At the HSE06 hybrid DFT level, a neutral arsenic-on-niobium antisite defect (AsNb) in Nb$_{4}$CoAs (space group P4/mcc, tetragonal) (24-atom host supercell, chemical potentials taken from the elemental phases) (remark: doubtful: it includes the strain energy of another functional's geometry) shows an E$_{form}$ of 0.5 eV. At the GGA-PBEsol level, a (100)-oriented surface of Au$_{4}$Ag$_{5}$In (space group C2/m, monoclinic) (thickness t = 14.5 Å) shows a N(E) within ~0.2 eV of E$_{F}$ of 0.280 states/eV per atom. At the r2SCAN meta-GGA level, an aluminum-on-magnesium substitution (AlMg) in Mg$_{3}$Pd$_{2}$Ag$_{3}$ (space group P$\bar{6}$2m, hexagonal) (1 in every 9 substituted) shows a N(E) within ~0.4 eV of E$_{F}$ of 0.312 states/eV per atom. According to SOGGA, Sb substituting for Sn (site 2 of 3) in Sn3Ge2 (space group F222) (1 in 18) has a N(E) within ~0.4 eV of E$_{F}$ of 0.191 states/eV per atom. According to PBEsol+DMFT, an antimony-on-ruthenium substitution (SbRu) in K2NiF4-type distrontium ruthenate (1 in every 5 substituted) has a largest long-lived d-shell local moment in the paramagnetic state of 0.842 μ_B and a highest instantaneous on-site magnetic moment of the d electrons of 1.661 μ_B. At the r2SCAN+rVV10 level, ThCr2Si2-type LaCo2P2 (space group I4/mmm) shows a N(E) within ~0.4 eV of E$_{F}$ of 0.634 states/eV per atom and a maximum spin magnetic moment on a single atom of 0.572 μ_B. In the lab, it shows an ordered moment of 0.44 μB (for Co, by neutron diffraction, on a polycrystal). According to HSE06 hybrid DFT, a slab cut parallel to the (110) plane of Hf$_{4}$C$_{3}$N (t$_{film}$ ≈ 11 Å, surface ∥ parent {100}_cubic, outermost C → Si) has a WF of 4.4 eV. According to r2SCAN+rVV10, a (11$\bar{2}$0)-oriented surface of ZnAlAsS (space group R3m, rhombohedral) (thickness t = 9.8 Å) (remark: doubtful: it includes the strain energy of another functional's geometry) has an E$_{surf}$ of 0.8 J/m2. At the DFT-LDA level, the (111) surface of L12 TiIr3 (space group Pm-3m) (6.6 Å film) shows a N(E) within ~0.2 eV of E$_{F}$ of 1.175 states/eV per atom. According to HSE06 hybrid DFT, a slab cut parallel to the (110) plane of TiRh$_{8}$ (film thickness ~11 Å, {100}-oriented with respect to the parent cubic axes) has a calculated E$_{gap}$ of 0.0 eV. At the r2SCAN meta-GGA level, TaMoIr$_{2}$Co$_{4}$ (space group Amm2, orthorhombic) shows a N(E) within ~0.4 eV of E$_{F}$ of 0.624 states/eV per atom, a spin polarisation near the Fermi level of -23.17 % and a maximum spin magnetic moment on a single atom of 1.240 μ_B. According to GGA-PBEsol, Co6CuAg2Al6 (space group Fmmm) has a N(E) within ~0.4 eV of E$_{F}$ of 0.733 states/eV per atom, a spin polarisation near the Fermi level of -48.03 %, a maximum spin magnetic moment on a single atom of 1.183 μ_B and a Co$_{2}$CuAl$_{2}$–Co$_{2}$AgAl$_{2}$ mixing energy (I4/mmm endmembers as reference) of 12.10 meV/atom. At the GGA-PBEsol level, Co$_{2}$AgSn$_{4}$ (space group R$\bar{3}$m, rhombohedral) (remark: without LO-TO splitting) shows a highest-frequency Γ mode without LO–TO splitting of 213 cm^-1. At the HSE06 hybrid DFT level, a neutral Nb vacancy (site 1 of 5) in Nb5MoC3N3 (space group P3m1) (48-atom cell) shows a N(E) within ~0.4 eV of E$_{F}$ of 0.267 states/eV per atom. According to r2SCAN meta-GGA, TiCoIr (space group Imma, orthorhombic) has a mean interatomic distance between iridium and its 6 nearest neighbouring atoms of 2.484 Å. At the r2SCAN meta-GGA level, Mg$_{5}$BeNiO$_{8}$ (space group Immm, orthorhombic) shows a CBM effective mass of 0.96 mₑ. At the r2SCAN meta-GGA level, η2-AlCu shows a N(E) within ~0.4 eV of E$_{F}$ of 0.201 states/eV per atom. At the r2SCAN+D3(BJ)-ATM level, La$_{4}$Pt$_{3}$Ag (space group Pmm2, orthorhombic) shows a N(E) within ~0.4 eV of E$_{F}$ of 0.772 states/eV per atom. According to r2SCAN meta-GGA, Re substituting for Ge in half-Heusler TiPtGe (space group F-43m) (1 in 8) has a unit-cell edge length a of 5.968 Å, an average of the 4 shortest interatomic distances from the doping site of 2.586 Å and a ΔV$_{atom}$/V$_{atom}$ of 1.046 %. At the PET-OMat-S (machine-learned potential) level, Sc$_{4}$NiCu$_{2}$Ga (space group R$\bar{3}$m, rhombohedral) shows an elastic constant C$_{44}$ of 36.42 GPa, a Hill-averaged Poisson ratio of 0.309, a longitudinal wave speed c$_{L}$ in a polycrystal of 5.196 km/s, a shear sound speed (polycrystalline) of 2.732 km/s and a θ$_{D}$ from the mean sound velocity of 351.9 K. According to r2SCAN meta-GGA, AgOF (space group C2/m, monoclinic) has a shortest interatomic distance of 1.276 Å. According to WC, ordered KScTe₀.₅Se₀.₅S (space group Cm, No. 8) has an E$_{form}$ of -1.7 eV per atom. At the GGA-PBEsol level, η-Mn3N2 (space group I4/mmm) (remark: not the ground state) shows an E$_{form}$ of -0.3 eV per atom. In experiments on it, the formation enthalpy is -204.2 kJ/mol (tetragonal). At the BEEF-vdW level, TiCo$_{2}$As$_{2}$ (space group P$\bar{3}$m1, trigonal) shows a N(E) within ~0.4 eV of E$_{F}$ of 0.864 states/eV per atom. At the GW (G₀W₀@HSE06) level, KAg3ZrSe2S2 (space group Cmm2) shows a calculated E$_{gap}$ of 2.5 eV. According to rev-vdW-DF2, the (11-20) surface of Sb4Te3 (space group R-3m) (10.8 Å film) has a WF of 4.7 eV. At the r2SCAN meta-GGA level, the (010) surface of CeRuSn (space group C2/m) (9.5 Å film) shows an E$_{surf}$ of 1.2 J/m2. According to HISS, La2PbO5 (space group Pbam) has a bulk modulus K of 159 GPa. At the HSE06 hybrid DFT level, a neutral W vacancy in V2WFe (space group Fm-3m) (32-atom cell, from the pure elements) (remark: doubtful: it includes the strain energy of another functional's geometry) shows an E$_{form}$ of 1.9 eV. According to mBEEF, a neutral He interstitial in Ba3PtAs4 (space group Immm) (40-atom cell, from the pure elements) (remark: doubtful: it includes the strain energy of another functional's geometry) has an E$_{form}$ of 0.3 eV. According to r2SCAN meta-GGA, a (001)-oriented surface of Mg$_{4}$ScSe$_{5}$ (space group I4/mmm, tetragonal) (thickness t = 13.7 Å) has an E$_{surf}$ of 0.4 J/m2. At the GGA-PBEsol level, RbSnInCl$_{6}$ (space group P312, trigonal) shows a min. optical phonon freq. at Γ (imag. as negative) of -28.11 cm^-1.